DFT results

Formula & Symmetry & System & expt. & Method & Remark & Result \\
\hline
cubic BaTiO3 & Pm-3m & started as Pm-3m & band gap 3.41 eV (thermal gap from high-temperature equilibrium conductivity (above 600 C), conductivity minimum vs PO2) & DFT (PBEsol) & - & calculated energy band gap 1.82 eV \\
VSiC₂ & P3m1, #156 & - & - & DFT (r2SCAN) & - & electronic DOS in a window of about ±0.4 eV centered on the Fermi energy 0.448 states/eV per atom \\
In₃Pb₂Se₂ & R3̄m, #166 & - & - & MACE-MPA-0 (machine-learned potential) & doubtful: it relaxed to a cell whose proportions differ from the given one's by over 8% & frequency of the lowest Γ-point optical mode (negative values denote imaginary frequencies) -57.90 cm-1 \\
3R-gallium selenide & - & - & GaSe (P63/mmc): volume 24.13 Å³/atom (diffraction) & PBE+D3(BJ) & - & average volume per atom 24.4 A^3/atom \\
HfZrNb₂O₈ & P2/m, #10 & [001] axis strained uniaxially by +0.8% & - & DFT (PBE) & - & lattice parameter a 6.156 Å; b-axis length 3.558 Å; c-axis lattice parameter 6.243 Å; crystallographic density D_x 7.510 g/cm³; average nearest-neighbour interatomic distance 2.176 Å; minimum first-shell distance around Nb 2.165 Å \\
NaMgAs & P4/nmm, #129 & - & a = 4.422 Å & DFT (PBEsol) & - & lattice parameter a 4.376 Å; c-axis lattice parameter 7.119 Å; crystallographic density D_x 2.978 g/cm³; average nearest-neighbour interatomic distance 2.775 Å; minimum first-shell distance around Na 2.960 Å; d_max from Na to its first coordination shell 3.634 Å \\
V4GeSn3 & P2/m & - & - & DFT (PBEsol) & - & electronic DOS in a window of about ±0.2 eV centered on the Fermi energy 1.098 states/eV per atom \\
MgPbO₂ & P4mm, #99 & - & - & HSE06@PBE & - & calculated energy band gap 2.62 eV \\
Ag₅PS₄Cl₂ & Amm2, #38 & uniaxially strained by +3% along [001], zero transverse strain & - & DFT (r2SCAN) & - & reciprocal of the direction-averaged inverse hole effective mass 1.338 m0 \\
InVP2Br2 & P-6m2 & - & - & r2SCAN+rVV10 & - & electronic DOS in a window of about ±0.2 eV centered on the Fermi energy 0.545 states/eV per atom \\
MgNiFe4O8 & R3m & at 6 GPa & - & DFT (PBE) & - & lattice parameter a 5.903 Å; c-axis lattice parameter 14.37 Å; crystallographic density D_x 4.988 g/cm³; average nearest-neighbour interatomic distance 1.930 Å; minimum first-shell distance around Ni 2.020 Å; d_max from Ni to its first coordination shell 2.065 Å \\
ZrPtSe4 & P2/m & at 1.5 GPa & - & PBE0 & - & calculated energy band gap 0.00 eV \\
body-centered tetragonal zinc oxide & - & [001] axis strained uniaxially by +1% & - & DFT (PBE) & - & average Poisson strain -0.440 % \\
L10 CoPt & - & external pressure of 4.5 GPa & CoPt (P4/mmm) at ambient pressure: net moment 1.2 μB/atom & DFT (r2SCAN) & - & magnetization M 1.21 μB/atom \\
BaGdCuSe₃ & Cmcm, #63 & - & - & PBE+U & - & formation energy -1.82 eV per atom \\
Cd₂HgZnSe₄ & Cm, #8 & - & - & r2SCAN+D3(BJ) & doubtful: it includes the strain energy of another functional's geometry & formation energy -0.61 eV per atom \\